DFT results

| Formula | Symmetry | Case | lab value | Functional | Result |
|---|---|---|---|---|---|
| AlAsInSb | R3m | - | - | DFT (r2SCAN) | lowest optical phonon at the zone centre (negative if imaginary) 49.55 cm⁻¹ |
| PbSb2O6-type CaSb2O6 | P-31m | +2.25% uniaxial strain along [1-100] | - | DFT (PBEsol) | lowest optical phonon at the zone centre (negative if imaginary) 136.8 cm⁻¹; mean electronic relative permittivity 3.645; long-wavelength refractive index (mean over directions) 1.909 |
| C15 Mo$_2$Zr | Fd$\bar{3}$m | +1.6% biaxial strain in the (001) plane, other dimensions held | - | DFT (r2SCAN) | lowest optical phonon at the zone centre (negative if imaginary) 161.0 cm⁻¹ |
| 2H-SiC | P63mc | +2.4% uniaxial strain along [1-100], other dimensions held | unstrained SiC (P63mc): electronic permittivity 6.84 (along c, long-wavelength limit of Cauchy fit to measured indices) | DFT (PBEsol) | lowest optical phonon at the zone centre (negative if imaginary) 252.0 cm⁻¹; mean electronic relative permittivity 7.222 |
| Mg$_2$O$_6$SnZr | I4/m | - | - | rigid-ion Morse (force field) | lowest optical phonon at the zone centre (negative if imaginary) -250.9 cm⁻¹ |
| Ge$_5$N$_8$Sn | I$\bar{4}$ | - | - | DFT (PBEsol) | lowest optical phonon at the zone centre (negative if imaginary) 103.9 cm⁻¹; mean electronic relative permittivity 6.137; long-wavelength refractive index (mean over directions) 2.477 |
| MoNi2Cu | Fm-3m | - | - | PET-OMat-S (machine-learned potential) | lowest optical phonon at the zone centre (negative if imaginary) 167.7 cm⁻¹ |
| rocksalt SeSn | - | +0.8% biaxial strain in the (001) plane | - | DFT (PBEsol) | lowest optical phonon at the zone centre (negative if imaginary) 17.94 cm⁻¹ |